First-principles data

rock-salt EuSe | AM05 | isotropic shear modulus 35.3 GPa | isotropic Young's modulus 85.2 GPa | isotropic Poisson's ratio 0.209 | elastic constant C11 132 GPa | elastic constant C12 7.2 GPa | elastic constant C13 7.2 GPa; vs measured: C11 = 116 GPa (cubic, 77 K), C12 = 12 GPa (cubic, 77 K)
gamma-Ag2WO4 (Fd-3m) | r2SCAN+D3 (remark: D3 may have made this false) | volume 14.3 Å³ per atom
fcc Ag | r²SCAN | elastic constant C33 124 GPa | elastic constant C44 44.7 GPa | elastic constant C66 44.7 GPa; vs measured: C44 = 44.3 GPa (single crystal, 293 K, ultrasonic)
1T-TiTe2 (P-3m1) | r²SCAN | formation energy -0.83 eV per atom; vs measured: formation enthalpy = -50.9 kcal/mol
monoclinic CaCuP2O7 (No. 14) | r2SCAN0 | formation energy -2.54 eV per atom
NaOsO3 (Pnma) | vdW-DF3-opt2 | elastic constant C33 256 GPa | elastic constant C44 65.8 GPa | elastic constant C66 72.8 GPa
Sr(OH)2 (Pnma) | GGA-PBEsol | volume 11.2 Å³ per atom
monoclinic KYbSiS4 (No. 4) | PBE0 | calculated band gap 2.91 eV; vs measured: KYbSiS4 (monoclinic): band gap = 2.34 eV (single crystal)
Cs2AgSbCl6 double perovskite | HSEsol | lattice constant a 10.595 Å; vs measured: a = 10.713 Å (powder X-ray diffraction)
rutile-type ZnF2 | vdW-DF2 | bulk modulus 95 GPa; vs measured: bulk modulus = 110.54 GPa (rutile, 298 K, adiabatic, Hill average of single-crystal constants, ultrasonic pulse)
kesterite-type Cu2ZnGeSe4 | r2SCAN+rVV10 | cohesive energy 3.53 eV per atom
hexagonal intermetallic NbMn2 (No. 194) | GGA-PBE | volume 13.3 Å³ per atom
triclinic CuWO4 (P-1) | GGA-PBE | bulk modulus 76 GPa; vs measured: bulk modulus = 139 GPa (triclinic cuproscheelite, high-pressure powder x-ray diffraction)
CsCl-type RhAl | revPBE | formation energy -1.07 eV per atom; vs measured: formation enthalpy = -212.7 kJ/mol (powder, direct synthesis calorimetry)
wadeite-type K2Si4O9 | HSEsol | calculated band gap 6.63 eV
lacunar spinel AlV4S8 (No. 216) | optB86b-vdW | calculated band gap 0.00 eV